Calculated properties

Within r2SCAN meta-GGA, Cu₃Ge₅Y₄ in P6̄m2 is found to have an electronic density of states at the Fermi level N(E_F) of 0.44 per eV per atom.
cubic elpasolite Cs₂F₆KY was studied in HSE06 hybrid DFT, where its theoretical electronic band gap equals 8.76 eV.
Within DFT (PBE), H₂TeU₂ in I4/mmm is found to have a ΔE_f of -0.30 eV/atom.
Br₂ClISe₂ in R3 was studied in HSE06 hybrid DFT, where its theoretical direct band gap equals 2.59 eV.
CsBiTh2O6 in Fm-3m was studied in r2SCANh, where its ΔE_f equals -2.47 eV/atom.
Within r2SCAN meta-GGA, Mg3Sc2Si3O12 in Ia-3d is found to have a magnetic moment of 0.00 Bohr magnetons per atom.
Cd₂KTe₄Y in P3̄m1 was studied in r2SCAN+rVV10, where its average volume per atom equals 35.0 A^3/atom.
Br₆PuTl₂ in P3̄1m was studied in r2SCAN+rVV10, where its theoretical direct band gap equals 0.59 eV.
Within r2SCAN+D3, Te11Cl2 in C2 is found to have a magnetic moment of 0.00 Bohr magnetons per atom.
Within r2SCAN meta-GGA, LaMgZn₂ in Fm3̄m is found to have a magnetic moment of 0.00 Bohr magnetons per atom.
When FeNbF6 (P-1) is measured, the volume is 14.43 Å³/atom (diffraction). FeNbF6 in P-1 was studied in r2SCAN+U, where its average volume per atom equals 14.3 A^3/atom.
Within DFT (PBE), AlW₂ in P3̄m1 is found to have a crystallographic density D_x of 13.89 g/cm³, a cohesion energy of 6.74 eV/atom and an electronic density of states at the Fermi level N(E_F) of 0.55 per eV per atom.
Within r2SCAN meta-GGA, RbTl2AlF6 in Fm-3m is found to have an average volume per atom of 17.3 A^3/atom.
B₆CuSi in Pbca was studied in HSEsol, where its ΔE_f equals 0.00 eV/atom.
F₅LuRb₂ in Cmcm (nonmagnetic calculation) was studied in DFT (PBE), where its ΔE_f equals -3.41 eV/atom.
Within r2SCAN meta-GGA, Mn₂Se₃V in R3m is found to have a magnetic moment of 0.50 Bohr magnetons per atom.
IrNa₂O₆Ru in R3̄ was studied in HSE06 hybrid DFT, where its HSE06 band gap equals 1.65 eV.
As₂BaRh₂ in P3₂21 was studied in r2SCAN meta-GGA, where its magnetic moment equals 0.00 Bohr magnetons per atom.
Within r2SCAN+U, CrLi₂O₃ in C2/c is found to have an average volume per atom of 9.9 A^3/atom.
CoO₃V in P1̄ was studied in r2SCAN+U, where its ΔE_f equals -2.00 eV/atom.
Within r2SCAN meta-GGA, B₂La in P6/mmm is found to have a ΔE_f of -0.26 eV/atom.
Within r2SCAN+U, F₆GaLiMn in P4₂nm is found to have an average volume per atom of 11.3 A^3/atom.
Within r2SCAN meta-GGA, BiLuNi₂ in F4̄3m is found to have an average volume per atom of 17.8 A^3/atom.
TlThF5 in P-1 was studied in r2SCAN meta-GGA, where its electronic part of the relative permittivity at the r²SCAN level equals 2.82.